Simulation summary

Within PET-OMat-S (machine-learned potential), PbCdSn2S4 (C2/m) is found to have a Voigt–Reuss–Hill shear modulus of 18.52 GPa, an E_Hill of 46.92 GPa, a VRH Poisson's ratio of 0.267, a longitudinal wave velocity of the polycrystalline aggregate of 3.192 km s⁻¹, a polycrystalline shear wave velocity of 1.801 km s⁻¹ and a θ_D from the mean sound velocity of 204.2 K.
Within PBEsol, tetragonal Cu2LuLaO2S2 (P4mm, no. 99) is found to have a wavenumber of the lowest-lying optical phonon at the Brillouin zone centre (negative if imaginary) of 52.53 cm-1, an average ε_∞ of 7.804 and a n_∞ (orientational average) of 2.794.
HfTa2Nb3N6 (P-6m2) was studied in r²SCAN+SOC, where its DOS within ~0.4 eV of E_F equals 0.211 states/eV per atom.
Within r2SCAN, tetragonal CaLiBN2 (I-4m2, no. 119) is found to have a calculated bandgap of 2.66 eV.
Within PBEsol+D3(BJ), trigonal PbCsSbBr6 (P312, no. 149) is found to have an average ε_∞ of 3.599, a n_∞ (orientational average) of 1.897 and a birefringence n_∥ − n_⊥ relative to the optic axis of -0.250.
trigonal InSc2N3 (P-3m1, no. 164) (-2.4% (0001) biaxial strain) was studied in PBEsol, where its volume equals 11.2 Å³/atom.
Within PBEsol, BaPb3S4 (Cmmm) (-0.8% uniaxial strain along [010]) (remark: without LO-TO splitting) is found to have a highest optical phonon frequency at Γ of 252 cm-1.
Within PBEsol, CsCl-type CsI (Pm-3m, no. 221) (under an applied pressure of 2 GPa) is found to have a volume of 40.7 Å³/atom. Experiment gives CsI (Pm-3m) at ambient pressure a volume of 47.62 Å³/atom (diffraction).
Within HSE06, Ga2Al2Sb3P7 (Imm2) is found to have a calculated bandgap of 0.00 eV.
zinc-blende Si0.5Ge0.5 (+3.6% (111) biaxial strain) was studied in WC, where its calculated bandgap equals 0.00 eV. In the lab, Si0.5Ge0.5 (alloy, amorphous) shows an optical gap of 1.43 eV (film, hydrogenated a-Si,Ge:H, about 50 at.% Ge, magnetron sputtered, Tauc plot).
monoclinic GaBr2 (C2/m, no. 12) was studied in rVV10 (remark: doubtful: it relaxed to a cell whose proportions differ from the given one's by over 8%), where its calculated bandgap equals 1.85 eV.
Within PET-OMat-S (machine-learned potential), TaNiGe (P-62m) is found to have a heat of formation of -0.34 eV atom⁻¹.
Within HSE06+D3(BJ), rhombohedral VS2 (R3m, no. 160) is found to have a wavenumber of the lowest-lying optical phonon at the Brillouin zone centre (negative if imaginary) of 239.3 cm-1.
Within HSE06+D3(BJ), orthorhombic TlScTe3 (Cmc21, no. 36) is found to have a calculated smallest direct gap of 0.524 eV.
Within SOGGA, CaAg4P2 (Cmmm) (at 2.5 GPa) is found to have a volume of 17.0 Å³/atom.
Within PBEsol, tetragonal Nb4TiTaSi4 (P4/m, no. 83) is found to have a wavenumber of the lowest-lying optical phonon at the Brillouin zone centre (negative if imaginary) of 113.4 cm-1.